formula  space group  case  theory  remark  result  measured
delafossite CuAlO2  R-3m  -  r2SCAN meta-GGA  -  bulk elastic modulus 189 GPa  bulk modulus = 200 GPa (high-pressure X-ray diffraction)
AcGe2  P6/mmm  (10-11) surface  r2SCAN+rVV10  -  vacuum work function 3.6 eV  -
LiMgInTeO6  R3  -  r2SCAN meta-GGA  -  calculated density 5.57 g/cm^3; cohesive energy of the solid 4.41 eV per atom  -
Ag2Ru2O7 (211) surface  Fd-3m  -  r2SCAN meta-GGA  -  surface energy 1.1 J/m^2  -
CsAlAs4 (001) surface  Pnma  -  r2SCAN meta-GGA  may be polar  surface energy 0.5 J/m^2  -
In8AlAs9  Cmc21  -  r2SCAN+rVV10  -  G 29 GPa; elastic modulus 76 GPa  -
Au4Ti11N8  R-3m  (0001) surface  r2SCAN meta-GGA  -  vacuum work function 4.2 eV  -
Ca2Hf3Ge4  Pnma  -  r2SCAN meta-GGA  -  theoretical E_gap 0.0 eV  -
Al2SbAs  Pmm2  -  r2SCAN+rVV10  -  calculated density 4.03 g/cm^3; energy above the convex hull of competing phases 30 meV atom⁻¹; cohesive energy of the solid 3.73 eV per atom  -
Mg4Sb2O9 (0001) surface  P-3c1  -  r2SCAN meta-GGA  -  ionization potential (semilocal DFT) 5.90 eV; E_vac − E_CBM (semilocal DFT) 2.17 eV  -
TiCoRu2Al2  P-3m1  -  r2SCAN meta-GGA  -  G 117 GPa; elastic modulus 296 GPa  -
Ra2ZnTeO6  P63mc  -  r2SCAN meta-GGA  -  calculated density 8.29 g/cm^3; energy above the convex hull of competing phases 13 meV atom⁻¹; cohesive energy of the solid 4.50 eV per atom  -
CuHg2Be2GaTe6  P2221  -  HSE06 hybrid DFT  -  theoretical E_gap 1.5 eV  -
Ga6Al7Sb13  R3  interstitial H  r2SCAN+rVV10, against HSE06's band edges  -  defect donor level below the conduction band edge 1.01 eV; EA − EV 0.44 eV; deepest defect transition level, from the nearer of the VBM and CBM 0.44 eV; formation energy of interstitial H⁺ with the Fermi level at the valence band maximum 1.47 eV  -
Ca8Ni15SiO24(O2)7(OH)  Pm  -  r2SCAN+U  -  calculated density 3.69 g/cm^3; energy above the convex hull of competing phases 159 meV atom⁻¹; electronic DOS g(EF) 0.11 per eV per atom  -
ZnGa2Ge2Te2S  P-3m1  neutral Zn vacancy  r2SCAN+rVV10  -  vacancy-induced Δμ_tot 0.00 μ_B  -
CaPbBi2Mn4Al2O16  P1  -  r2SCAN+U+rVV10  -  largest local moment 2.59 μ_B; net magnetization 0.00 T; E(lowest non-FM order) − E(FM) -2 meV per magnetic atom  -
YScO3  R3c  -  HSE06 hybrid DFT  -  theoretical E_gap 6.3 eV  YScO3 (amorphous): band gap = 6.0 eV (film)
Mg7Be16N15  C2/m  start: HSE06  GW (G0W0 from HSE06)  -  theoretical E_gap 3.5 eV  -
CuVO3  C2/m  -  r2SCAN+U  -  E_form -1.8 eV per atom  -
Mg2ScSbN4  P2/c  -  r2SCAN+rVV10  -  magnetization M 0.0 μ_B/atom  -
Y3N5  P4/mmm  -  r2SCAN meta-GGA  -  E_form -1.3 eV per atom  -
Sr2Nd2O5  R-3m  -  r2SCAN meta-GGA  4f moments left out  magnetization M 0.0 μ_B/atom  -
Cu11ZnGa4  Pm-3m  -  r2SCAN meta-GGA  -  bulk elastic modulus 146 GPa  -